Simulation summary

Q: What does r2SCAN+D3(BJ) give for 2H-copper indium oxide (+3.6% biaxial strain parallel to (0001), zero out-of-plane strain) (remark: without LO-TO splitting)?
A: The highest optical phonon frequency at Γ is 680 cm⁻¹.
As measured, unstrained CuInO2 (3-layer polytype, R-3m) has a highest zone-centre phonon of 678 cm⁻¹ (powder, Raman).

Q: What does PBE give for zincblende niobium mononitride?
A: The volume per atom is 13.6 Å³ per atom.
In experiments on NbN (Fm-3m), the volume is 10.50 Å³/atom (diffraction).